Calculated properties

In experiments on KO2 (I4/mmm), the volume is 18.16 Å³/atom (diffraction). Within HSE06+D3, KO2 (potassium oxide) (Immm) is found to have a volume of 16.7 Å³ per atom.
Measurements on Bi4Au2O9 (Pbca) find a volume of 15.05 Å³/atom (diffraction). Within HSE06, Bi4Au2O9 (bismuth gold oxide) (P-421c) is found to have a volume of 15.7 Å³ per atom.
Within r2SCAN, FeTiN2 (iron titanium nitride) (R-3m) is found to have a volume of 9.5 Å³ per atom.
Ge5As4P25 (C2) was studied in r²SCAN+rVV10, where its volume equals 21.4 Å³ per atom.
Within r²SCAN+rVV10, B3ON2F (Cm) is found to have a volume of 9.8 Å³ per atom.
When Y2SiO5 (C2/c) is measured, the volume is 13.32 Å³/atom (diffraction). Y2SiO5 (Pnma) was studied in r2SCAN, where its volume equals 12.4 Å³ per atom.
InV3O8 (indium vanadium oxide) (P1) was studied in r²SCAN+U, where its volume equals 12.4 Å³ per atom.
Within r²SCAN+U, TiVO3 (titanium vanadium oxide) (Pna21) is found to have a volume of 11.1 Å³ per atom.
Cu2TiO4 (I41/amd) was studied in r²SCAN+U, where its volume equals 11.2 Å³ per atom.
NiHfO3 (nickel hafnium oxide) (R3c) was studied in r²SCAN+U, where its volume equals 11.2 Å³ per atom.
Be6Al4Si8C11N4 (Cm) was studied in r²SCAN+rVV10, where its volume equals 9.4 Å³ per atom.
TaAlC2 (tantalum aluminum carbide) (R-3m) was studied in PBEsol, where its volume equals 10.3 Å³ per atom.